Computed values

## CoAl2 (P4/mmm)
DFT (LDA) results
density of states within about 0.4 eV of the Fermi level: 0.438 states/eV per atom
shear modulus (Hill average): 81.83 GPa
Young's modulus (Hill average): 205.2 GPa
highest zone-centre vibration of the computed cell: 427.4 cm⁻¹
Poisson's ratio (Hill average): 0.254
longitudinal speed of sound in a polycrystal: 7.516 km/s

## fluorite-type lanthanum dihydride
r2SCAN+SOC results
density of states within about 0.4 eV of the Fermi level: 0.298 states/eV per atom
Drude plasma energy (mean over directions): 3.969 eV
resistivity times mean free path, ρλ (mean over directions): 17.40 10⁻¹⁶ Ω m²
expt.: LaH2 (Fm-3m): plasma energy 3.88 eV (film, ellipsometry)

## Nb2Ni3RhAl6 (I4mm), at 10 GPa
DFT (PBEsol) results
density of states within about 0.4 eV of the Fermi level: 0.456 states/eV per atom

## WMoAgAl9 (P312)
MS0 results
density of states within about 0.4 eV of the Fermi level: 0.425 states/eV per atom

## ZrW2N3 (R32), on the lattice of TiW2N3
hybrid DFT (HSE06) results
density of states within about 0.4 eV of the Fermi level: 0.278 states/eV per atom

## TiNbWAl (Cmm2)
WC results
density of states within about 0.4 eV of the Fermi level: 0.592 states/eV per atom

## ordered CoSi1.5Ge0.5 (Pn-3m)
DFT (LDA) results
remark: doubtful
density of states within about 0.4 eV of the Fermi level: 0.341 states/eV per atom

## CuS (P63mc)
SCAN results
density of states within about 0.4 eV of the Fermi level: 0.771 states/eV per atom